Computed values

PBEsol predicts that Si$_{6}$CN$_{7}$ (Pm) (small pair separation) has a maximum local spin moment of 0.378 Bohr magnetons and a pair interaction energy E$_{int}$ (negative values indicate attraction) of 0.058 eV.

r2SCAN gives Mg$_{3}$NiO$_{4}$ (Pm-3m) (remark: not the ground state; doubtful) a maximum local spin moment of 1.708 Bohr magnetons.

r2SCAN predicts that a neutral Nb vacancy in K$_{3}$TaNb$_{2}$O$_{9}$ (Amm2) (30 atoms per supercell) has a maximum local spin moment of 0.683 Bohr magnetons.

r2SCAN predicts that a neutral Hf vacancy in HZO (HfZrO$_{4}$) (Cmmm) (24 atoms per supercell) has a maximum local spin moment of 0.620 Bohr magnetons.

r2SCAN gives MnRh2O4 (I41/amd) a maximum local spin moment of 4.377 Bohr magnetons.

RPBE gives the neutral Li interstitial in M'-yttrium tantalate (P2/c) (24 atoms per supercell) a maximum local spin moment of 0.264 Bohr magnetons.

rev-vdW-DF2 gives a free-standing 2D crystal of rhombohedral chromium(III) chloride (1L) a maximum local spin moment of 2.843 Bohr magnetons.

rVV10 gives Sb substituting for Mo in WMoS3Se (P3m1) (1 in 4) a maximum local spin moment of 0.207 Bohr magnetons.

r2SCAN predicts that τ-Ni$_{23}$B$_{6}$ has a maximum local spin moment of 0.816 Bohr magnetons.

HSE06 predicts that a free-standing 2D crystal of GeCrTe$_{3}$ has a maximum local spin moment of 3.375 Bohr magnetons.

PBE gives Hg replacing Ga in Cu$_{2}$InGaO$_{4}$ (P-3m1) (1/4 substitution) a maximum local spin moment of 0.087 Bohr magnetons.

PBEsol predicts that a neutral Zn antisite on the S site in zincblende zinc sulfide (F-43m) (32 atoms per supercell) has a maximum local spin moment of 0.255 Bohr magnetons.

WC gives magnesium thiochromite (MgCr$_{2}$S$_{4}$) (Fd-3m) a maximum local spin moment of 2.826 Bohr magnetons.

HSEsol gives a two-dimensional (2D) nanosheet of NiPO₃ (C2/m, no. 12) (1 layer) (remark: not the ground state) a maximum local spin moment of 1.713 Bohr magnetons.

rVV10 gives a free-standing 2D crystal of TiGaCl$_{6}$ (R3) (1L) a maximum local spin moment of 0.635 Bohr magnetons.

HSE06 gives Cu substituting for Cd (3-fold site) in Cd2AsBr (R3m) (1 in 14) a maximum local spin moment of 0.220 Bohr magnetons.

LAK predicts that orthorhombic calcium manganite (remark: not the ground state) has a maximum local spin moment of 2.840 Bohr magnetons. In experiments on it, the ordered moment is 2.6 μB (for Mn).

PW91 gives S replacing I in Na$_{3}$Cl$_{2}$I (P-3m1) (ε$_{biaxial}$ = +2.4%, strain plane (0001) in the ordered-cell basis, doping level 1/4) a maximum local spin moment of 0.722 Bohr magnetons.

PW91 predicts that Cr$_{4}$MnVO$_{8}$ (F-43m) (remark: not the ground state) has a maximum local spin moment of 4.206 Bohr magnetons and an enthalpy of mixing ΔH$_{mix}$ from the Fd-3m end members Cr$_{2}$VO$_{4}$ and Cr$_{2}$MnO$_{4}$ of 2.374 meV atom⁻¹.

mBJ gives Bi replacing Ge in β-germanium nitride (1/12 substitution) a maximum local spin moment of 0.223 Bohr magnetons.

LDA predicts that PbNiI4 (C2/m) has a maximum local spin moment of 1.170 Bohr magnetons.

PBE gives a neutral Cl vacancy (site 2 of 2) in K$_{4}$Cl$_{3}$Br (R-3m) (+1% biaxial strain in the (0001) plane (cubic {111}), 32-atom supercell) a maximum local spin moment of 0.186 Bohr magnetons.

PBE gives the (10-10) facet of cobalt digermanide (CoGe$_{2}$) (P-3m1) (film thickness 7.9 Å) (remark: doubtful) a maximum local spin moment of 0.605 Bohr magnetons.

PBEsol+U predicts that layered Li$_{2}$MnO$_{3}$ (C2/m) has a maximum local spin moment of 2.972 Bohr magnetons. In experiments on Li2MnO3 (C2/m), the ordered moment is 2.296 μB (single crystal, for Mn, 10 K, single-crystal neutron diffraction).